Calculated properties

1. tetragonal In3GaTe4 (space group I-42m): MACE-MPA-0 (machine-learned potential) volume 33 Å³/atom
2. monoclinic IrPt5GeSi5 (space group Pm): GGA-PBE volume 15 Å³/atom
3. tetragonal Fe2Pt3Pd3 (space group P4mm), -0.75% biaxial strain in the (001) plane: PET-OMat-S (machine-learned potential) volume 15 Å³/atom
4. monoclinic In2Ga3AlP6 (space group Cm), at 9 GPa: GGA-PBEsol volume 18 Å³/atom
5. ZrHfO4 (space group I-4m2), +3% biaxial strain in the (001) plane: GGA-PBEsol volume 14 Å³/atom
6. tetragonal Ba2CrSn2O8 (space group P4bm): PBE+U volume 18 Å³/atom
7. hexagonal TmMn6Ga2Sn4 (space group P6/mmm): GGA-PBE volume 17 Å³/atom
8. rhombohedral Ga5B2N7 (space group R3m): GFN1-xTB (tight binding) volume 11 Å³/atom
9. cubic Cs2NaYCl6 (space group Fm-3m), at 0.5 GPa: GGA-PBEsol volume 30 Å³/atom; vs expt.: Cs2NaYCl6 (Fm-3m) at ambient pressure: volume 30.97 Å³/atom (diffraction)
10. orthorhombic Ta2O5 (space group Pmmn): GGA-PBEsol volume 14 Å³/atom; vs expt.: Ta2O5 (Pmmm): volume 12.73 Å³/atom (diffraction)
11. tetragonal HfZrSi2Se8 (space group I-4m2): MACE-MPA-0 (machine-learned potential) volume 26 Å³/atom
12. trigonal Zn4SSe2Te (space group P3m1): Stillinger-Weber (force field) volume 24 Å³/atom
13. monoclinic Ta2S5 (space group P2/m): r²SCAN volume 25 Å³/atom
14. cubic ZnSc2O4 (space group Fd-3m): rigid-ion Morse (force field) volume 12 Å³/atom
15. hexagonal MoSSe (space group P-6m2), +2% biaxial strain in the (0001) plane: MACE-MPA-0+D3(BJ) (machine-learned potential) volume 20 Å³/atom
16. orthorhombic W3Mo3B2P2 (space group Amm2), +2% biaxial strain in the (001) plane: LDA volume 13 Å³/atom